Computed values

With rVV10, we obtain for C10H6O6 in C2/c (external pressure of 4.5 GPa) (remark: doubtful) a hole mass (harmonic mean over directions) of 1.730 m_e.

With LDA, we obtain for Li2SnBr6 in P-31m (remark: doubtful) a hole mass (harmonic mean over directions) of 0.886 m_e.

Calculations on Hf2Cu2GeSiSb2 in P-4m2 with GGA-PBEsol yield a lowest optical phonon at the zone centre (negative if imaginary) of 61.99 cm⁻¹.

Calculations on vanadyl phosphate in P4_2/mbc (+2% strain applied along the [001] axis) with GGA-PBEsol yield a volume of 13.1 Å³/atom. In experiments on unstrained VPO5 (Pnma), the volume is 11.87 Å³/atom (diffraction).

Calculations on IrPtSi2 in Pmc2_1 with HSE yield a formation energy of -0.90 eV/atom.

With PET-OMat-S+D3(BJ) (machine-learned potential), we obtain for carbon diselenide in Cmce (external pressure of 1 GPa) a volume of 25.5 Å³/atom.

Calculations on MnGeSe4 in P2/m (spins alternating (010) planes) with rev-vdW-DF2 yield a volume of 21.7 Å³/atom.

Calculations on hcp platinum in P6_3/mmc with r²SCAN yield a mean Fermi velocity of 4.207 10⁵ m/s and an energy relative to the fcc structure of 57.65 meV/atom.

Calculations on Ti2TaMn in I4/mmm with r²SCAN yield a density of states within about 0.2 eV of the Fermi level of 1.120 states/eV per atom.

Calculations on Sr4In2Zn6Sn3Ge5 in Fmm2 (at the lattice parameters of Sr4In2Au6Sn3Ge5) with r²SCAN yield a mean distance to the nearest neighbour of 2.826 Å and a mean distance from the Zn site to its first shell of neighbours of 2.769 Å.

With r²SCAN, we obtain for Hf5Se4 in I4/m an elastic constant C33 of 172.4 GPa, an elastic constant C44 of 69.50 GPa, a Poisson's ratio (Hill average) of 0.272, a longitudinal speed of sound in a polycrystal of 3.926 km/s, a transverse speed of sound in a polycrystal of 2.196 km/s and an elastic Debye temperature of 263.0 K.

Calculations on ordered Si0.5Ge0.5 in I-4 with r²SCAN yield a transverse speed of sound in a polycrystal of 4.022 km/s and an elastic Debye temperature of 476.6 K.

Calculations on hexagonal diamond silicon ((11-20) biaxial strain, ε = -3.6%) with LDA yield a volume of 18.7 Å³/atom. Experiment gives unstrained Si (Fd-3m) a volume of 20.02 Å³/atom (298 K, diffraction).

Calculations on Al3B2Sb3As2 in R3m with HSE (remark: doubtful: it includes the strain energy of another functional's geometry) yield a formation energy of 0.07 eV/atom.

With HSE, we obtain for Zr2VAu in P4/mmm (remark: doubtful: it includes the strain energy of another functional's geometry) a formation energy of -0.21 eV/atom.

With LDA, we obtain for SrBaZrVO6 in F-43m a net magnetic moment of 0.09 μB/atom.